Computed values

Formula, Space group, System, Functional, Calculated Eg [eV], experimental value
Lu2YSc3O9, "P3m1, trigonal", with the lattice vectors of La2YSc3O9, DFT-r2SCAN, 3.58, -
6H-SiC, "P6_3mc, hexagonal", P63mc configuration 2 prior to optimization, GW (G0W0@PBE), 2.87, "band gap 3.0 eV (6H, indirect)"
SeS2, "C2, monoclinic", at p = 2 GPa, GW (G0W0@PBE), 1.69, -
TiO2, "P3_221, trigonal", -, HSE03, 4.66, TiO2 (phase not stated): band gap 3.2 eV (bulk)
ordered CdS0.75Se0.25, "P3m1, trigonal", at p = 8 GPa, HSE06@PBE, 1.84, -
Cs2AgPBr6, "P4/mmm, tetragonal", with the lattice vectors of Cs2AuPBr6, DFT-r2SCAN, 0.00, -
Co2PI, P-6m2, on the lattice of Fe2PI, PW91, 0.00, -
InSc3O6, "Cm, monoclinic", "(010) biaxial strain, ε∥ = +3.6%, ε⊥ = 0", DFT-PBEsol, 3.02, -
GeSi2O6, "C222, orthorhombic", uniaxial strain ε = -1% along [001], PBE0@PBE, 7.00, -
Mo6AlPt, "Pm-3, cubic", -, DFT-PBE, 0.00, -
β-SnS, "Cmcm, orthorhombic", -, HSE06@PBE, 0.71, "SnS (α, herzenbergite): band gap 1.1 eV (bulk)"
Fe, "I4/mmm, tetragonal", -, r2SCAN+rVV10, 0.00, "Fe (Im-3m): band gap 0 eV (a metal, no gap)"
In3Bi, "Fm-3m, cubic", -, RPBE, 0.00, -
TiNF, "F-43m, cubic", with the lattice vectors of HfNF, DFT (LDA), 1.36, -
TiCo2PdSi8, P4/mmm, -, DFT-PBEsol, 0.00, -
Ga2NP, "P3m1, trigonal", -, HSEsol, 0.00, -
Ta2PdS6, -, "isolated sheet, biaxial in-plane strain ε = +1.6%", DFT-r2SCAN, 0.00, -
ordered Ba0.5Sr0.5Zr0.5Ti0.5O3, "Pmm2, orthorhombic", uniaxial strain ε = +1.5% along [001], DFT-HSE06, 3.98, -
argutite (GeO2), -, -, DFT-PBE, 1.62, "optical gap 5.35 eV (rutile, direct-allowed transition)"
ordered InGa0.5Al0.5S3, "R3, rhombohedral", at p = 4 GPa, HSE06@PBE, 1.94, -
AgNaBeF4, "P6_3, hexagonal", -, DFT-r2SCAN, 3.03, -
rock salt BaS, "Fm-3m, cubic", -, HSE06@PBE, 3.01, band gap 3.8 eV (rock salt)
B1 CsI, -, "(001) biaxial strain, ε = +1.5%", DFT-PBE, 3.96, "unstrained CsI (phase not stated): band gap 6.2 eV (Tl-activated, approximate)"
cubic ZnS, -, -, GW (G0W0@PBE), 3.38, "band gap 3.8 eV (zincblende, direct)"
ordered K0.5Li0.5AuS, "Amm2, orthorhombic", "(001) biaxial strain, ε = +0.8%", GW (G0W0@PBE), 2.88, -
MgPb4SSe4, "I4mm, tetragonal", "(110) biaxial strain, ε = +2.4%", DFT-PBE, 0.81, -
HfNb2C3, "C2/m, monoclinic", "39% unlike-species pairs, C2/m ordering", DFT (LDA), 0.00, -
Ag2ZnSnS4, "I-42m, tetragonal", -, PBE+rVV10L, 0.19, -
CoCu, "P-3m1, trigonal", -, DFT-PBEsol, 0.00, -
Al3GaO6, R3, -, HSE06@PBE, 6.37, "Al3GaO6 (alloy, R-3c): band gap 7.88 eV (film, XPS energy-loss onset)"
SrPbTi2O6, "P4mm, tetragonal", -, HSE03, 2.64, Pb0.5Sr0.5TiO3 (alloy): optical gap 3.55 eV (film)
CoNi2Si6, "P-3m1, trigonal", -, SCAN, 0.00, -